Simulation summary

Ag2ZnSnS4 (I-4) by DFT-HSE06 -> calculated band gap 1.7 eV
monoclinic HfZr2SSe5 (Cm) by evGW0@PBEsol -> calculated band gap 1.3 eV
Cu2ZnGeSe4 (I-4) by HISS+SOC -> calculated band gap 1.4 eV [expt.: band gap 1.38 eV (powder, diffuse reflectance)]
hexagonal KCaScF6 (P-6) by AK13 -> calculated band gap 6.3 eV
cubic hafnium trialuminide (Pm-3m), 12 GPa by DFT (LDA) -> calculated band gap 0.0 eV [expt.: HfAl3 (I4/mmm) at ambient pressure: band gap 0 eV (metallic, no gap)]
tetragonal Al4AsTe3 (I4/mmm) by HISS -> calculated band gap 0.0 eV
InMnP (P4/nmm) by r²SCAN+rVV10 -> calculated band gap 0.0 eV
tetragonal Zr3RuCd2 (P4/mmm) by r²SCAN-L -> calculated band gap 0.0 eV
rhombohedral Sb2S2Se (R-3m) by HSE06+D3 -> calculated band gap 1.0 eV [expt.: Sb2S2Se (alloy, Pnma): band gap 1.42 eV (film, optical transmission)]
tetragonal NiIn2 (I4/mcm) by PBEsol+DMFT -> calculated band gap 0.0 eV
tetragonal nickel disilicide (I4/mcm), using the NiAl2 cell parameters by DFT-HSE06 -> calculated band gap 0.0 eV
ZnSc2O4 spinel by BLYP -> calculated band gap 3.0 eV
orthorhombic germanium dioxide (Cmc21) by DFT-HSE06 -> calculated band gap 5.2 eV [expt.: GeO2 (rutile, P42/mnm): optical gap 5.35 eV (direct-allowed transition)]
tetragonal RhPt3 (I4/mmm) by LDA+SOC -> calculated band gap 0.0 eV
cubic CaMgZnAl (F-43m), 1.5 GPa by LDA (VWN) -> calculated band gap 0.0 eV
Ga3P2Sb (Cm) by DFT-HSE06 -> calculated band gap 0.6 eV [expt.: Ga3P2Sb (alloy, F-43m): band gap 1.7 eV (film, spectroscopic ellipsometry)]
rhombohedral La2SeF2Cl2 (R-3m) by optB88-vdW -> calculated band gap 2.6 eV
tetragonal Nb2CoAl8 (P4/mmm) by OFR2 -> calculated band gap 0.0 eV
rhombohedral thallium bismuth selenide (R3m) by GW (G0W0 from HSE06) -> calculated band gap 1.0 eV
cubic ordered La3Sn0.5Si0.5C (Fm-3m) by HISS -> calculated band gap 0.0 eV
InNH2 (R3m) by HSE06+D3(BJ) -> calculated band gap 3.3 eV
tetragonal Zr2NbTe2 (I4/mmm) by HSE06+D3(BJ) -> calculated band gap 0.0 eV
Fe6Co2NiSi3 (Imm2) by DFT-r2SCAN -> calculated band gap 0.0 eV
cubic NiGaAl (F-43m) by DFT-HSE06 -> calculated band gap 0.0 eV
monoclinic TiNb3B4 (Cm) by HISS -> calculated band gap 0.0 eV
rhombohedral Ca3Zn3BiSb2H3 (R3) by DFT-r2SCAN -> calculated band gap 1.2 eV
monoclinic ordered Mg0.5Cd0.5Se (Cm) by optB88-vdW -> calculated band gap 1.4 eV
LaHgSi (P63/mmc) by WC -> calculated band gap 0.0 eV
tetragonal Y3AgGa2 (P4/mmm), using the Sc3AgGa2 cell parameters by DFT-HSE06 -> calculated band gap 0.0 eV
tetragonal VPt4 (I4/m) by HSEsol -> calculated band gap 0.0 eV
Sn3Si2Ge (Imm2), -1% biaxial strain in the (001) plane by PBE0-1/3 -> calculated band gap 1.8 eV
tetragonal LaYCuZn (P4mm) by DFT-HSE06 -> calculated band gap 0.0 eV